DFT results

Formula & Symmetry & Functional & Result & measured \\
\hline
Ba$_{2}$BiInSe$_{5}$ & #36 & DFT (r2SCAN) & lattice parameter a 4.349 Å; lattice parameter b 19.355 Å; length of lattice vector c 13.371 Å & a = 4.328, b = 19.117, c = 13.181 Å (293 K, diffraction, on the paper's own axes) \\
CrOCl & #59 & HSE06+D3 & lattice parameter a 3.169 Å; lattice parameter b 3.837 Å; length of lattice vector c 7.680 Å & a = 3.179 Å (on the paper's own axes) \\
Lu$_{5}$In$_{3}$ & #193 & HSEsol & lattice parameter a 8.784 Å; length of lattice vector c 6.357 Å & - \\
A15 Ti$_{3}$Ir & - & r2SCAN0 & lattice parameter a 4.983 Å & a = 5.012 Å (experimental value quoted from ICSD 641115) \\
hexagonal Pr$_{2}$O$_{3}$ & - & vdW-DF-cx & lattice parameter a 3.877 Å; length of lattice vector c 6.010 Å & a = 3.859, c = 6.008 Å (trigonal) \\
Pd$_{2}$Al & #62 & vdW-DF2 & lattice parameter a 5.858 Å; lattice parameter b 4.128 Å; length of lattice vector c 7.986 Å & - \\
KTaO3 & Pm-3m & BEEF-vdW & lattice parameter a 4.034 Å & a = 3.99 Å (cubic perovskite, 298 K) \\
beta-LiAl & #227 & optB88-vdW & lattice parameter a 6.355 Å & a = 6.38 Å (δ, precipitate in Al-Li alloys) \\
fluorite CdF$_{2}$ & - & AM05 & lattice parameter a 5.405 Å & a = 5.389 Å (fluorite) \\
wolframite InTaO$_{4}$ & #13 & B3LYP & lattice parameter a 4.868 Å; lattice parameter b 5.860 Å; length of lattice vector c 5.214 Å; angle between the a and c axes 91.31 degrees & a = 4.829, b = 5.779, c = 5.159 Å (powder XRD, on the paper's own axes) \\
Bi$_{2}$O$_{2}$Se & #139 & hybrid DFT (HSE06) & lattice parameter a 3.876 Å; length of lattice vector c 12.243 Å & a = 3.891, c = 12.213 Å (diffraction) \\
HgCdSBr & #65 & r2SCAN+D4 & lattice parameter a 9.601 Å; lattice parameter b 16.574 Å; length of lattice vector c 5.462 Å & - \\